{"formula": "CsRbAgSbCl6", "sg": "F-43m", "xc": "r2SCAN", "unit-cell parameter a [Å]": 10.65, "D_calc [g/cm³]": 3.630, "mean NN distance [Å]": 2.872}
{"formula": "ZrSiO4", "sg": "Cmmm", "case": "at a pressure of 6 GPa", "xc": "PBE", "unit-cell parameter a [Å]": 6.364, "lattice constant b [Å]": 6.547, "unit cell dimension c [Å]": 2.963, "D_calc [g/cm³]": 4.931, "mean NN distance [Å]": 1.851, "experiment": "ZrSiO4 (zircon, I41/amd) at ambient pressure: density 4.7 g/cm³ (298 K)"}
{"formula": "Mn2CrO4", "sg": "Cc", "xc": "PBE+U", "unit-cell parameter a [Å]": 8.374, "lattice constant b [Å]": 8.559, "unit cell dimension c [Å]": 6.086, "angle β between the conventional lattice vectors a and c [deg]": 132.5}
{"formula": "Ti4HfCN4", "sg": "R3m", "xc": "PBE", "unit-cell parameter a [Å]": 3.072, "unit cell dimension c [Å]": 37.35, "D_calc [g/cm³]": 7.146, "mean NN distance [Å]": 2.151, "shortest Hf nearest-neighbour distance [Å]": 2.232, "first-shell Hf bond distance (max.) [Å]": 2.253}
{"formula": "Mg3Sb2", "sg": "P-3m1", "case": "+0.8% axial strain in the [0001] direction", "xc": "PBEsol", "unit-cell parameter a [Å]": 4.548, "unit cell dimension c [Å]": 7.237, "D_calc [g/cm³]": 4.052, "mean NN distance [Å]": 2.878, "shortest Sb nearest-neighbour distance [Å]": 2.825, "first-shell Sb bond distance (max.) [Å]": 3.087, "experiment": "unstrained Mg3Sb2 (P-3m1): a = 4.564, c = 7.231 Å (polycrystal, powder X-ray diffraction), density 3.99 g/cm³"}
{"formula": "Nb3CN2", "sg": "Pmmn", "case": "-2% biaxial strain in the (001) plane", "xc": "PBE", "unit-cell parameter a [Å]": 3.076, "lattice constant b [Å]": 4.340, "unit cell dimension c [Å]": 9.651, "D_calc [g/cm³]": 8.215, "mean NN distance [Å]": 2.174, "shortest C nearest-neighbour distance [Å]": 2.171}
{"formula": "MoTe4Br", "case": "sheet, -1% uniaxial strain in its plane, at right angles to a shortest lattice vector", "xc": "PBEsol", "unit-cell parameter a [Å]": 6.770, "lattice constant b [Å]": 15.55, "mean NN distance [Å]": 2.752, "thickness t measured between outermost atomic centres [Å]": 4.554, "shortest Te nearest-neighbour distance [Å]": 2.696, "first-shell Te bond distance (max.) [Å]": 2.950}
{"formula": "GaAlPSb", "sg": "R3m", "xc": "PBE", "unit-cell parameter a [Å]": 4.133, "unit cell dimension c [Å]": 20.39, "D_calc [g/cm³]": 4.118, "mean NN distance [Å]": 2.467}
{"formula": "ordered Si0.5Ge0.5", "sg": "P3m1", "xc": "PBE", "unit-cell parameter a [Å]": 3.961, "unit cell dimension c [Å]": 9.705, "D_calc [g/cm³]": 3.804, "mean NN distance [Å]": 2.407}
{"formula": "BiSbTe2", "sg": "P3m1", "case": "ε_biax = -3.6% in the (0001) plane", "xc": "PBE+D3(BJ)", "unit-cell parameter a [Å]": 4.206, "unit cell dimension c [Å]": 24.58, "D_calc [g/cm³]": 7.751, "mean NN distance [Å]": 3.025, "shortest Te nearest-neighbour distance [Å]": 2.980, "first-shell Te bond distance (max.) [Å]": 3.411}
{"formula": "CsCl-type NiAl", "case": "ε_biax = +0.8% in the (111) plane", "xc": "PBEsol", "unit-cell parameter a [Å]": 2.874, "D_calc [g/cm³]": 5.992, "mean NN distance [Å]": 2.470, "shortest Al nearest-neighbour distance [Å]": 2.470, "first-shell Al bond distance (max.) [Å]": 2.496, "out-of-plane strain normal to (111) [%]": -0.392, "experiment": "unstrained NiAl (Pm-3m): a = 2.88 Å, density 5.9 g/cm³ (298 K)"}
{"formula": "ordered Ga0.5Al0.5N", "sg": "R3m", "case": "-0.75% axial strain in the [11-20] direction", "xc": "PBEsol", "unit-cell parameter a [Å]": 3.139, "unit cell dimension c [Å]": 15.38, "D_calc [g/cm³]": 4.759, "mean NN distance [Å]": 1.903, "shortest Ga nearest-neighbour distance [Å]": 1.932, "first-shell Ga bond distance (max.) [Å]": 1.956}
{"formula": "cubic perovskite PbSnO3", "case": "at a pressure of 2.5 GPa", "xc": "r2SCAN", "unit-cell parameter a [Å]": 4.056, "D_calc [g/cm³]": 9.302, "mean NN distance [Å]": 2.196, "shortest Sn nearest-neighbour distance [Å]": 2.028, "first-shell Sn bond distance (max.) [Å]": 2.028, "volume change [%]": -1.406, "experiment": "PbSnO3 (phase not stated) at ambient pressure: density 8.1 g/cm³"}
{"formula": "MgCdTe2", "sg": "P3m1", "case": "-3% uniaxial strain along [11-20]", "xc": "LDA", "unit-cell parameter a [Å]": 4.542, "unit cell dimension c [Å]": 7.441, "D_calc [g/cm³]": 5.008, "mean NN distance [Å]": 2.758, "shortest Cd nearest-neighbour distance [Å]": 2.772, "first-shell Cd bond distance (max.) [Å]": 2.782}
{"formula": "Ag2Cu3NiSn2", "sg": "Pm", "case": "+1% uniaxial strain along [001]", "xc": "PBEsol", "unit-cell parameter a [Å]": 4.990, "lattice constant b [Å]": 4.372, "unit cell dimension c [Å]": 5.541, "D_calc [g/cm³]": 9.649, "mean NN distance [Å]": 2.645, "shortest Ag nearest-neighbour distance [Å]": 2.652}
{"formula": "HfTi2N3", "sg": "P-3m1", "xc": "r2SCAN", "unit-cell parameter a [Å]": 3.080, "unit cell dimension c [Å]": 14.95, "D_calc [g/cm³]": 8.550, "mean NN distance [Å]": 2.161}
{"formula": "Ge2Si", "sg": "I-4m2", "case": "-2% biaxial strain in the (110) plane", "xc": "r2SCAN", "unit-cell parameter a [Å]": 3.943, "unit cell dimension c [Å]": 16.38, "D_calc [g/cm³]": 4.524, "mean NN distance [Å]": 2.391, "shortest Ge nearest-neighbour distance [Å]": 2.384, "first-shell Ge bond distance (max.) [Å]": 2.421}
{"formula": "2H-MoTe2", "sg": "P63/mmc", "case": "at a pressure of 1 GPa", "xc": "rev-vdW-DF2", "unit-cell parameter a [Å]": 3.532, "unit cell dimension c [Å]": 13.88, "D_calc [g/cm³]": 7.777, "mean NN distance [Å]": 2.733, "shortest interatomic distance involving Mo [Å]": 2.733, "experiment": "MoTe2 (2H, P63/mmc) at ambient pressure: a = 3.519, c = 13.964 Å (slightly Te-deficient, MoTe2-x with x 0.01 to 0.1); MoTe2 (P63/mmc) at ambient pressure: density 7.7 g/cm³"}
{"formula": "Li3Mn3SbO8", "sg": "C2/m", "case": "ε_biax = +1.2% in the (001) plane", "xc": "PBEsol", "unit-cell parameter a [Å]": 10.38, "lattice constant b [Å]": 6.217, "unit cell dimension c [Å]": 6.060, "D_calc [g/cm³]": 4.536, "mean NN distance [Å]": 1.992, "shortest O nearest-neighbour distance [Å]": 1.942}
{"formula": "VNbO4", "sg": "P21", "case": "+3% axial strain in the [100] direction", "xc": "PBEsol", "unit-cell parameter a [Å]": 5.693, "lattice constant b [Å]": 4.611, "unit cell dimension c [Å]": 5.586, "D_calc [g/cm³]": 5.288, "mean NN distance [Å]": 1.984, "shortest Nb nearest-neighbour distance [Å]": 1.980}
{"formula": "TiTaSi4", "sg": "P21/m", "case": "ε_biax = +0.5% in the (001) plane", "xc": "LDA", "unit-cell parameter a [Å]": 7.027, "lattice constant b [Å]": 3.575, "unit cell dimension c [Å]": 6.995, "D_calc [g/cm³]": 6.661, "mean NN distance [Å]": 2.489, "shortest Ta nearest-neighbour distance [Å]": 2.603}
{"formula": "W2TiRuO8", "sg": "Pm", "case": "ε_biax = +1.5% in the (001) plane", "xc": "PBE", "unit-cell parameter a [Å]": 4.905, "lattice constant b [Å]": 2.898, "unit cell dimension c [Å]": 9.489, "D_calc [g/cm³]": 7.936, "mean NN distance [Å]": 1.939, "shortest W nearest-neighbour distance [Å]": 1.851}
{"formula": "cuprite (Cu2O)", "case": "at a pressure of 2 GPa", "xc": "r2SCAN", "unit-cell parameter a [Å]": 4.236, "D_calc [g/cm³]": 6.252, "mean NN distance [Å]": 1.834, "shortest Cu nearest-neighbour distance [Å]": 1.834, "first-shell Cu bond distance (max.) [Å]": 1.834, "volume change [%]": -1.520, "experiment": "Cu2O (Pn-3m) at ambient pressure: density 6.14 g/cm³ (298 K); Cu2O (cuprite, Pn-3m) at ambient pressure: a = 4.27 Å"}
{"formula": "GaBN2", "sg": "Pmm2", "xc": "r2SCAN+rVV10", "unit-cell parameter a [Å]": 2.776, "lattice constant b [Å]": 6.335, "unit cell dimension c [Å]": 5.060, "D_calc [g/cm³]": 4.052, "mean NN distance [Å]": 1.541}
{"formula": "CsRbOs4O12", "sg": "I-4m2", "case": "-1% biaxial strain in the (001) plane", "xc": "PBEsol", "unit-cell parameter a [Å]": 7.086, "unit cell dimension c [Å]": 10.19, "D_calc [g/cm³]": 7.605, "mean NN distance [Å]": 2.020, "shortest O nearest-neighbour distance [Å]": 1.866, "out-of-plane strain normal to (001) [%]": 0.788}
{"formula": "LaAgOS", "sg": "P4/nmm", "xc": "PBEsol", "unit-cell parameter a [Å]": 4.033, "unit cell dimension c [Å]": 8.848, "D_calc [g/cm³]": 6.804, "mean NN distance [Å]": 2.499, "experiment": "a = 4.067, c = 9.063 Å (diffraction), density 6.3 g/cm³ (directly measured, not from X-ray cell, measured density)"}
{"formula": "K6ZnSe4", "sg": "P63mc", "case": "ε_biax = -1.5% in the (0001) plane", "xc": "r2SCAN", "unit-cell parameter a [Å]": 10.04, "unit cell dimension c [Å]": 8.026, "D_calc [g/cm³]": 2.920, "mean NN distance [Å]": 2.928, "shortest Se nearest-neighbour distance [Å]": 2.518, "first-shell Se bond distance (max.) [Å]": 2.542}
{"formula": "Ti2ZrMoC4", "sg": "C2/m", "case": "-1% biaxial strain in the (001) plane", "xc": "r2SCAN", "unit-cell parameter a [Å]": 10.27, "lattice constant b [Å]": 3.104, "unit cell dimension c [Å]": 5.461, "D_calc [g/cm³]": 6.412, "mean NN distance [Å]": 2.171, "shortest Ti nearest-neighbour distance [Å]": 2.148}
{"formula": "Sr2ZrTiO6", "sg": "Amm2", "xc": "PBEsol", "unit-cell parameter a [Å]": 7.941, "lattice constant b [Å]": 5.730, "unit cell dimension c [Å]": 5.792, "D_calc [g/cm³]": 5.171, "mean NN distance [Å]": 2.063, "shortest interatomic distance involving Ti [Å]": 1.853}
{"formula": "Cd3SeTe2", "sg": "Imm2", "case": "at a pressure of 2 GPa", "xc": "PBEsol", "unit-cell parameter a [Å]": 4.430, "lattice constant b [Å]": 13.28, "unit cell dimension c [Å]": 6.232, "D_calc [g/cm³]": 6.083, "mean NN distance [Å]": 2.655, "shortest Se nearest-neighbour distance [Å]": 2.599}
{"formula": "Sc3InGa2N6", "sg": "P3m1", "case": "ε_biax = -3.6% in the (0001) plane", "xc": "r2SCAN", "unit-cell parameter a [Å]": 3.040, "unit cell dimension c [Å]": 15.46, "D_calc [g/cm³]": 6.352, "mean NN distance [Å]": 2.158, "shortest Sc nearest-neighbour distance [Å]": 2.181, "first-shell Sc bond distance (max.) [Å]": 2.200}
{"formula": "hexagonal CuSe", "case": "+1% axial strain in the [0001] direction", "xc": "PBEsol", "unit-cell parameter a [Å]": 3.963, "unit cell dimension c [Å]": 17.38, "D_calc [g/cm³]": 6.008, "mean NN distance [Å]": 2.353, "shortest Cu nearest-neighbour distance [Å]": 2.288, "first-shell Cu bond distance (max.) [Å]": 2.459, "experiment": "unstrained CuSe (P63/mmc): density 6 g/cm³; unstrained CuSe (covellite type (B18), P63/mmc): a = 3.94, c = 17.25 Å"}